First-principles data

PET-OMAD-S (machine-learned potential) predicts that Ga3AsP2 in #36 has an energy of formation of -0.37 eV/atom. PET-MAD-S 1.6 (machine-learned potential) gives a 2D slab of MoSeTe in #12 (1L) (remark: doubtful: it includes the strain energy of another functional's geometry) an energy of formation of -0.50 eV/atom. DFT (PBE) gives the MnP-type nickel monosilicide(001) surface (5.5 Å slab) a density of states within about 0.2 eV of the Fermi level of 0.586 states/eV per atom. r2SCAN+rVV10 gives a 2D slab of WMoS4 in #12 (2L) a calculated smallest direct gap of 1.792 eV. Experiment gives bulk Mo0.5W0.5S2 (alloy, 2H, P63/mmc) a smallest direct gap of 1.94 eV (80 K, reflectance spectroscopy). WC predicts that the (001) surface of rock-salt YN in Fm-3m (12.3 Å film) has an electron affinity of 2.81 eV. RPBE gives the Ge2N2O(010) surface in #36 (8.8 Å slab) a calculated band gap of 1.64 eV. rev-vdW-DF2 gives a 2D slab of α-molybdenum(IV) telluride (2L) an ionization energy of 5.03 eV. Experimentally, MoTe2 (P63/mmc) has an ionisation energy of 4.9 eV ((0001) face, photoemission). r2SCAN meta-GGA predicts that a neutral Se-on-Sn antisite in stannite Cu2HgSnSe4 in I-42m (32-atom cell) has a mean outward shift of the defect site's first shell of neighbours of 0.041 Å and a largest shift of a host atom of 0.117 Å. r2SCAN+D3(BJ)-ATM predicts that the Pd3CuSn4(10-10) surface in #164 (3.6 Å slab) has a work function of 4.53 eV. MACE-MPA-0 (machine-learned potential) gives the RhPt(110) surface in #123 (3.8 Å slab) a surface energy of 2.08 J/m2. SevenNet-0 (machine-learned potential) gives CdCoSn2O6 in #146 a volume of 12.6 Å³/atom. WC predicts that a 2D slab of tantalum disulphide (+1% in-plane biaxial strain) (remark: doubtful) has a density of states within about 0.4 eV of the Fermi level of 0.625 states/eV per atom.